DFT results

DFT-PBE predicts that CdSiO3 [C2/m, No. 12] has a calculated band gap of 2.11 eV. In experiments on CdSiO3 (P21/c), the band gap is 5.1 eV (powder, 10 K, synchrotron UV-VUV luminescence excitation edge).